{"compound": "cubic CsRb2TaS4", "space_group": "P2_13, #198", "method": "HSE06 hybrid DFT", "theoretical energy gap [eV]": 4.0}
{"compound": "tetragonal LaYPS", "space_group": "I4_1md, #109", "method": "r2SCAN meta-GGA", "mass per unit volume [g/cm3]": 4.94, "cohesive energy [eV per atom]": 5.73, "electronic density of states at the Fermi level N(EF) [per eV per atom]": 0.34}
{"compound": "rhombohedral ScU3O6(OH)6", "space_group": "R-3, #148", "method": "r2SCAN+U", "volume per atom [A^3/atom]": 12}
{"compound": "orthorhombic NbNi7Te3", "space_group": "Cmcm, #63", "method": "r2SCAN+rVV10", "remark": "the magnetic order is undecided", "magnetic moment [Bohr magnetons per atom]": 0.1}
{"compound": "cubic Rb2HgPtF6", "space_group": "Fm-3m, #225", "method": "r2SCAN meta-GGA", "magnetic moment [Bohr magnetons per atom]": 0.0}
{"compound": "tetragonal KLaCo4P4", "space_group": "P4/mmm, #123", "method": "r2SCAN meta-GGA", "volume per atom [A^3/atom]": 17}
{"compound": "Cu2ZnTiS4", "space_group": "I-4", "system": "temperature: 300, doping: 20", "method": "r2SCAN's bands with HSE06's correction to the gap (with spin-orbit coupling)", "theoretical band gap with SOC (negative for band overlap) [eV]": 1.76}
{"compound": "hexagonal LiCaP", "space_group": "P6_3/mmc, #194", "method": "HSE06 hybrid DFT", "theoretical smallest direct band-gap energy Eg,dir [eV]": 2.39}
{"compound": "rhombohedral Rb3GdCl6", "space_group": "R-3c, #167", "method": "r2SCAN+rVV10", "formation enthalpy [eV per atom]": -2.5}
{"compound": "orthorhombic PbTi2O5", "space_group": "Ima2, #46", "method": "r2SCAN meta-GGA", "formation enthalpy [eV per atom]": -2.8}
{"compound": "δ-aluminum oxide hydroxide", "space_group": "Pmn2_1, #31", "experimental value": "volume 7.05 Å³/atom (diffraction)", "method": "r2SCAN meta-GGA", "volume per atom [A^3/atom]": 7}
{"compound": "pyrochlore thallium niobate", "method": "r2SCAN+rVV10", "formation enthalpy [eV per atom]": -2.4}
{"compound": "cubic LiMnPdGe", "space_group": "F-43m, #216", "method": "r2SCAN meta-GGA", "max. atomic moment [Bohr magnetons]": 4.05, "Js [T]": 0.85, "Fermi-level spin polarization magnitude [%]": 31, "energy by which FM order is favored over the best competing order [meV per magnetic atom]": 118}
{"compound": "MgBe2H6", "space_group": "C2", "method": "r2SCAN meta-GGA", "formation enthalpy [eV per atom]": -0.1}
{"compound": "orthorhombic Rb3Au2Cl", "space_group": "Cmcm, #63", "method": "r2SCAN+rVV10", "magnetic moment [Bohr magnetons per atom]": 0.0}
{"compound": "monoclinic AsTe", "space_group": "C2/m, #12", "method": "vdW-DF-cx", "magnetic moment [Bohr magnetons per atom]": 0.0}
{"compound": "orthorhombic RbTaS3", "space_group": "Pna2_1, #33", "method": "r2SCAN meta-GGA", "mass per unit volume [g/cm3]": 4.10, "cohesive energy [eV per atom]": 4.85}
{"compound": "SrCrSb", "space_group": "Pnma", "method": "r2SCAN meta-GGA", "volume per atom [A^3/atom]": 27}
{"compound": "monoclinic U2TiO6", "space_group": "P2/c, #13", "method": "r2SCAN meta-GGA", "volume per atom [A^3/atom]": 13}
{"compound": "hexagonal YPtSn", "space_group": "P-62m, #189", "system": "ion: Y, by: vacancy, directions: 1", "method": "a learned potential (on structures that it relaxed and DFT didn't)", "activation energy for yttrium migration by the vacancy mechanism along the most favourable path, from a machine-learned interatomic potential [eV]": 2.47}
{"compound": "monoclinic SrLa3ZnNiO8", "space_group": "Cm, #8", "system": "double counting: following, kelvin: 600", "method": "PBEsol+DMFT at 600 K, paramagnetic", "largest single-axis instantaneous local moment from dynamical mean-field theory [Bohr magnetons]": 1.36}
{"compound": "tetragonal iron(III) antimonate", "space_group": "I4_1md, #109", "method": "r2SCAN+rVV10", "magnetic moment [Bohr magnetons per atom]": 0.0}
{"compound": "AcPo", "space_group": "Fm-3m", "method": "DFT (PBE)", "magnetic moment [Bohr magnetons per atom]": 0.0}
{"compound": "rhombohedral Sr2La2N3Cl", "space_group": "R-3m, #166", "system": "no spin", "method": "HSE06 hybrid DFT", "formation enthalpy [eV per atom]": -1.4}
{"compound": "monoclinic SrLaN2", "space_group": "C2/m, #12", "method": "r2SCAN meta-GGA", "max. atomic moment [Bohr magnetons]": 0.08, "Js [T]": 0.00, "Fermi-level spin polarization magnitude [%]": 99}
{"compound": "tetragonal K3Mn4F12", "space_group": "P4/mmm, #123", "method": "r2SCAN+U", "magnetic moment [Bohr magnetons per atom]": 1.0}
{"compound": "rhombohedral TiTa3S8", "space_group": "R3m, #160", "method": "r2SCAN+rVV10", "remark": "the magnetic order is undecided", "magnetic moment [Bohr magnetons per atom]": 0.1}
{"compound": "PuNi3-type YNi3", "method": "DFT (PBE)", "shear modulus μ [GPa]": 53, "Young's modulus E [GPa]": 141}
{"compound": "Co2NiGe", "space_group": "Cmcm", "method": "r2SCAN meta-GGA", "mass per unit volume [g/cm3]": 9.13, "cohesive energy [eV per atom]": 4.55, "electronic density of states at the Fermi level N(EF) [per eV per atom]": 0.688}
{"compound": "cubic Li2BaEuF6", "space_group": "Fm-3m, #225", "method": "r2SCAN meta-GGA", "mass per unit volume [g/cm3]": 5.81, "energy above the convex hull of competing phases [meV atom⁻¹]": 30, "cohesive energy [eV per atom]": 4.99}
{"compound": "tetragonal manganese silicon nitride", "space_group": "P4_12_12, #92", "method": "r2SCAN meta-GGA", "max. atomic moment [Bohr magnetons]": 3.87, "Js [T]": 0.00, "energy by which FM order is favored over the best competing order [meV per magnetic atom]": -231}
{"compound": "orthorhombic gallium oxychloride", "space_group": "Pca2_1, #29", "system": "orbitals: Cl Ga O", "method": "r2SCAN+D4", "E_exf [meV Å⁻²]": 9.9, "relative Cl-s weight at the valence band edge of the isolated layer [%]": 0.0, "Cl p-orbital character of the VBM in the freestanding monolayer [%]": 95, "relative Ga-s weight at the valence band edge of the isolated layer [%]": 0.0, "Ga p-orbital character of the VBM in the freestanding monolayer [%]": 1, "relative O-s weight at the valence band edge of the isolated layer [%]": 0.0}